First-principles data

[PET-OMat-S (machine-learned potential)] C11Si (Cm): V/N = 6.5 Å^3/atom
[GGA-PBEsol] TaGeSi (P3212): formation energy per atom = -0.41 eV/atom
[r²SCAN] Heusler SnCo2Ti (Fm-3m) (remark: doubtful): D(E) averaged from about 0.2 eV below to about 0.2 eV above E_F = 0.208 states/eV per atom
[SevenNet-l3i5 (machine-learned potential)] TiMo2C3 (P-6m2): V/N = 10.4 Å^3/atom
[GGA-PBE] CdMgS2 (P3m1), uniaxially strained by -0.5% along [1-100]: energy difference ΔE with respect to the unstrained lattice = 0.124 meV per atom, tension-positive uniaxial stress = -0.253 GPa
[GGA-PBE] NbTa3O10 (Pmm2), biaxially strained by -1% in the (100) plane: V/N = 12.5 Å^3/atom
[PET-MAD-S 1.6 (machine-learned potential)] Cd2Zn2SeTe3 (R3m): V/N = 30.2 Å^3/atom
[r²SCAN] CrZr5N6 (Pmmm): total magnetic moment per atom = 0.23 Bohr magnetons per atom
[LDA] CrPC (R-3m) (remark: doubtful: it includes the strain energy of another functional's geometry): formation energy per atom = 0.42 eV/atom
[PET-OMat-S (machine-learned potential)] Mg3ZnO4 (Cmmm), -2.4% uniaxial strain along [010] (remark: without LO-TO splitting): maximum zone-center phonon frequency (no LO-TO splitting) = 560 cm⁻¹
[optB88-vdW] Ti3GeO8 (P3m1): V/N = 23.9 Å^3/atom
[GGA-PBE] FeInO3 (R32), uniaxially strained by -1.5% along [0001]: total magnetic moment per atom = 0.00 Bohr magnetons per atom
[PBE+D3(BJ)] Ga5P2As2Sb (R3m), using the In5P2As2Sb cell parameters: calculated E_g = 0.00 eV
[HSEsol] HfSeTe, isolated sheet: calculated min. direct gap = 1.279 eV
[MACE-MPA-0 (machine-learned potential)] AlFe2W (Fm-3m), using the NbFe2Al cell parameters: compression modulus = 175 GPa
[TPSS] B2NP (P-3m1): D(E) averaged from about 0.2 eV below to about 0.2 eV above E_F = 0.281 states/eV per atom, Fermi-surface average of v_F = 9.852 10⁵ m/s
[GGA-PBEsol] AlAuNd (P63/mmc): crystal density = 9.406 g cm⁻³, mean NN distance = 2.832 Å, unit cell dimension a = 4.591 Å, lattice parameter c = 7.121 Å, average of the 3 shortest interatomic distances from the Al site = 2.651 Å
[PW91] SnS2 (tin disulfide), isolated sheet, biaxial in-plane strain ε = +0.75%: energy difference ΔE with respect to the unstrained lattice = 1.163 meV per atom, average in-plane stress (tensile positive) = 0.601 N/m
[WC] Bi2O2S (bismuth oxysulfide) (I4/mmm): calculated min. direct gap = 1.499 eV
[PBE+D3(BJ)] Sb4SeTe5 (P1), biaxially strained by +0.5% in the (010) plane (remark: doubtful: it relaxed to a cell whose proportions differ from the given one's by over 8%): V/N = 30.8 Å^3/atom
[Stillinger-Weber (force field)] Zn2Hg2S3Se (P3m1): VRH shear modulus G = 29.19 GPa, VRH-averaged elastic modulus E = 77.57 GPa, C11 = 114.2 GPa, C12 = 57.00 GPa, C13 = 52.85 GPa, C33 = 126.2 GPa
[PBE+D3(BJ)] BiSbSeTe2, isolated sheet: ionization potential (IP) = 5.11 eV
[GGA-PBEsol] Cd2SeS (P-4m2), biaxially strained by +1.5% in the (001) plane: V/N = 26.7 Å^3/atom
[PET-OMAD-S (machine-learned potential)] PbGe7 (P3m1): compression modulus = 55 GPa
[MACE-MPA-0 (machine-learned potential)] ZnTe (zinc telluride) (F-43m) (remark: without LO-TO splitting): maximum zone-center phonon frequency (no LO-TO splitting) = 166 cm⁻¹; vs lab value: highest zone-centre phonon 177 cm⁻¹ (zinc blende, single crystal, 300 K, off-resonance Raman)
[GGA-PBEsol] KBiS2 (Imma): crystal density = 5.055 g cm⁻³, mean NN distance = 2.868 Å, unit cell dimension a = 8.172 Å, lattice constant b = 11.89 Å, lattice parameter c = 8.444 Å
[GGA-PBEsol] Mo4NbLu (F-43m): V/N = 17.6 Å^3/atom
[GGA-PBE] TaWTe4, isolated sheet, biaxial in-plane strain ε = -0.75% (remark: doubtful): energy difference ΔE with respect to the unstrained lattice = 1.710 meV per atom
[PBE0+D3(BJ)] Ti2SrCaO6 (Pmm2): calculated min. direct gap = 4.697 eV
[revPBE] cubic gallium phosphide, biaxially strained by +1% in the (110) plane (remark: doubtful): effective mass of electrons = 0.20 m0; vs lab value: unstrained GaP (zincblende, F-43m): electron mass 0.34 m_e
[GGA-PBEsol] Ga3In5Ni4 (P-43m) (remark: doubtful): D(E) averaged from about 0.4 eV below to about 0.4 eV above E_F = 0.396 states/eV per atom
[GFN1-xTB (tight binding)] Ni3Co2Si10 (I4/mmm), biaxially strained by -0.75% in the (001) plane: V/N = 14.3 Å^3/atom